Rb2SeBr4 (I4/mmm) by SG4 -> elastic-constant Debye temperature TD 117.2 K
tetragonal Ag2CaMg2 (#139), +2% biaxial strain in the (100) plane by hybrid DFT (HSE06) (remark: doubtful: the k-mesh, or the interpolation on it, may be too coarse; without LO-TO splitting) -> highest phonon wavenumber at q = 0 (without LO–TO splitting) 278 cm^-1
M-O4TaY by hybrid DFT (HSE06) -> min. O–1NN distance 1.858 Å, first-shell O bond distance (max.) 1.942 Å
L12 TiAl3 (Pm-3m), +0.5% uniaxial strain along [110] by hybrid DFT (HSE06) -> mean atomic volume 15.5 Å³ per atom
tetragonal S2Ti (#136) by optB86b-vdW (remark: without LO-TO splitting) -> highest phonon wavenumber at q = 0 (without LO–TO splitting) 401 cm^-1
beta-Mg2Si, +2% uniaxial strain along [111] by hybrid DFT (HSE06) -> mean atomic volume 21.4 Å³ per atom [experimental value: unstrained Mg2Si (Fm-3m): volume = 21.22 Å³/atom (diffraction)]
monoclinic Mg3STe2 (#9), at 0.5 GPa by DFT (r2SCAN) -> wavenumber of the lowest-lying optical phonon at the Brillouin zone centre (negative if imaginary) 46.39 cm^-1, average high-frequency dielectric constant 4.707, mean long-wavelength refractive index 2.170
rhombohedral GaIrMgSr (#160) by DFT (PBEsol) -> formation energy -0.35 eV atom⁻¹
hexagonal AsO4Tl3 (#173) by DFT (LDA) (remark: doubtful: it includes the strain energy of another functional's geometry) -> formation energy -1.11 eV atom⁻¹
hexagonal Al5Mn (#189) by vdW-DF3-opt1 -> wavenumber of the lowest-lying optical phonon at the Brillouin zone centre (negative if imaginary) 156.3 cm^-1
delafossite CuInO2 by PET-MAD-S 1.6 (machine-learned potential) -> wavenumber of the lowest-lying optical phonon at the Brillouin zone centre (negative if imaginary) 123.5 cm^-1
tetragonal Au2BaP2 (#139) by DFT (PBEsol) -> density ρ 9.655 g/cm3, average nearest-neighbor distance ⟨dNN⟩ 2.633 Å, unit-cell parameter a 4.546 Å, unit cell dimension c 9.873 Å, average of the 4 shortest interatomic distances from the Au site 2.636 Å